Simulation summary

Crystal  Space group  Case  expt.  Method  Result
TiMoN₂  P3m1  point defect Bi_Mo (site 1 of 2), 1 in 8  -  DFT (PBEsol)  a 2.899 Å; c-axis length 11.05 Å; ⟨d⟩ from the doped site to its 6 NNs 2.369 Å; relative change in volume per atom 4.009 %
zinc-blende CdSe  -  -  CdSe (P63mc): hole mass = 0.6 m_e (density-of-states)  r2SCAN+D3(BJ)  hole effective mass mh* harmonically averaged over directions 0.234 m_0
GaTe  I4/mcm  -  GaTe (C2/m): volume = 29.94 Å³/atom (diffraction)  PET-MAD-S 1.6 (machine-learned potential)  volume 29 Å^3/atom
SrBiSbO₆  P312  -  -  MACE-MPA-0 (machine-learned potential)  formation energy from the elements -1.8 eV/atom